First-principles data

CaH2O2, sheet, -3% biaxial strain in its plane
functional: PET-OMat-S (machine-learned potential)
lowest optical-branch frequency at the BZ center (negative for an imaginary mode): 243.9 cm-1

InGa3As4 (Cm), +1.6% biaxial strain in the (100) plane
functional: rSCAN
calculated minimum vertical band gap: 0.264 eV
observed: In0.25Ga0.75As (alloy, F-43m): band gap = 1.18 eV (film, strained on GaAs, optical measurement)

Ta3VO10 (Amm2)
functional: PBEsol
remark: doubtful
conduction-band effective mass: 1.32 m_0

L10 PtNi (P4/mmm, tetragonal)
functional: r²SCAN
stiffness matrix element C12: 150.3 GPa
stiffness matrix element C13: 186.9 GPa
stiffness matrix element C33: 296.5 GPa
stiffness matrix element C44: 135.7 GPa
maximum site-projected spin moment: 0.923 μ_B
Poisson's ratio (Voigt–Reuss–Hill average): 0.311
observed: Ni0.5Pt0.5 (alloy, Fm-3m): ordered moment = 0.28 μB (for Ni, magnetic diffuse neutron scattering)

Co3Pt3Fe2 (P4mm, tetragonal)
functional: PBEsol
N(E) within ~0.2 eV of EF: 0.831 states/eV per atom
electron spin polarization in an energy window around EF: -35.86 %
maximum site-projected spin moment: 2.900 μ_B

MoReSSe3 (P3m1, trigonal)
functional: r²SCAN
remark: doubtful: it includes the strain energy of another functional's geometry
formation energy per atom: -0.47 eV/atom

GaAlN2 (Pm), -0.75% biaxial strain in the (100) plane
functional: HSE06@PBE
calculated minimum vertical band gap: 3.734 eV

AlScN2 (P-6m2, hexagonal)
functional: GW (G₀W₀@PBE)
calculated band gap Eg: 2.73 eV

ZrHf4Pb5O15 (Cmm2, orthorhombic), +2% equibiaxial strain in (001)
functional: PBE
first-shell Zr bond distance (max.): 2.184 Å
strain along the (001) plane normal: -1.796 %

A15 V3Pt (Pm-3n)
functional: MACE-MPA-0 (machine-learned potential)
V/N: 13.9 A^3/atom
observed: volume = 13.89 Å³/atom (diffraction)

Hf2Pd (Fm-3m, cubic)
functional: PBE
V/N: 22.4 A^3/atom
observed: Hf2Pd (I4/mmm): volume = 19.48 Å³/atom (diffraction)

AlB3N4 (P-6m2, hexagonal)
functional: GW (G₀W₀@PBEsol)
calculated minimum vertical band gap: 4.399 eV